Computed values

Within SCAN, neutral v(P) in cristobalite-like boron phosphate (simulation box of 30 atoms) is found to have a total spin magnetic moment of the cell of 1 μ_B and a highest spin magnetic moment among all atomic sites of 0.204 μ_B.

a TiNbGeSi3(100) slab [No. 5] (8.4 Å thick film) was studied in r2SCAN, where its mean nearest-neighbor separation equals 2.543 Å, its slab thickness between the outermost nuclei equals 6.903 Å and its shortest interatomic contact equals 2.477 Å.

Neutral v(Sr) in NaCl-type strontium oxide (32-atom host supercell, Sr-rich regime) was studied in PBEsol, where its formation energy equals 7.7 eV.

Within PBEsol, a GST(010) slab [No. 8] (12.0 Å thick film) is found to have a surface energy σ of 0.2 J/m2.

Measurements on NiS2 (Pa-3) find a volume of 15.24 Å³/atom (135 K, diffraction). pyrite-type nickel disulfide [No. 205] was studied in PBEsol, where its volume per atom equals 14 Å³/atom.

4H-SnS2 [P63mc] was studied in SevenNet-l3i5+D3(BJ) (machine-learned potential), where its volume per atom equals 23 Å³/atom.

Within HSE06, the (001) surface of Th2CeO6 [Immm] (11.7 Å film) is found to have a VBM depth below vacuum of 5.3 eV.

Within LDA, a FeCu3(110) slab [No. 123] (7.2 Å thick film) is found to have a theoretical VBM–CBM gap of 0.0 eV.